Calculated properties

compound, symmetry, case, theory, remark, volume [Å³/atom], observed
ordered Na0.5Li0.5ScTe2, No. 82, -, PET-OMat-S (machine-learned potential), -, 37.0, -
Y2Ir2Cu, No. 71, -, PBEsol, -, 19.0, -
TiV2Rh9, No. 164, -, PBEsol, -, 13.4, -
GdInO3, No. 167, -, r²SCAN, -, 13.4, "GdInO3 (P63cm): volume = 14.27 Å³/atom (273 K, diffraction)"
Y2NBr3, No. 12, -, r2SCAN+D3(BJ)-ATM, -, 25.8, -
Cr6O, No. 162, -, PET-OMAD-S (machine-learned potential), -, 10.6, -
BaMg2O3, No. 71, +0.8% (100) biaxial strain, rigid-ion Morse (force field), -, 13.4, -
Zr4Ta3TiGe4, I-42m, -, r²SCAN, -, 18.5, -
Mg3Zr2TiPd6, No. 71, -, r²SCAN, -, 16.7, -
BaCu2BP, No. 107, -, r2SCAN+D3(BJ)-ATM, -, 17.5, -
Li2SrSnSe4, No. 121, -, r2SCAN-L, -, 25.7, -
LaTi2NiPd, I4mm, -, PBEsol, -, 18.9, -
ordered Mg0.75Hg0.25Se, No. 215, -, PET-OMAD-S (machine-learned potential), -, 26.8, -
CoPd3, No. 123, -1% (001) biaxial strain, SOGGA, -, 13.4, -
Li6NCl3, No. 164, -, r²SCAN, -, 14.0, -
η-Mn3N2, -, -1.5% (001) biaxial strain, PBEsol, "doubtful: the cells may be in different spin or electronic states, so their differences needn't come from the stated change", 8.9, -
Zn4BiTeSBr, No. 119, -, r²SCAN, -, 23.3, -
ZnSc2SnN4, No. 82, -, MS0, -, 14.2, -
rhombohedral Bi, -, +3% [1-100] uniaxial strain, r²SCAN, -, 36.8, "unstrained Bi (R-3m): volume = 34.99 Å³/atom (4 K, diffraction)"
NaCu2PSe3S, No. 8, -, HSE06, -, 21.8, -
RhIrCu4, No. 123, -, HISS, -, 12.6, -
MgPb3SnS5, No. 160, -2.4% [0001] uniaxial strain, r²SCAN, -, 24.2, -
ordered Zn0.5Hg0.5TiO3, No. 146, +1.2% [0001] uniaxial strain, PBEsol, -, 11.2, -
ordered Sn0.4Si0.2Ge0.4, No. 160, under 8 GPa, PET-OMat-S (machine-learned potential), -, 24.6, -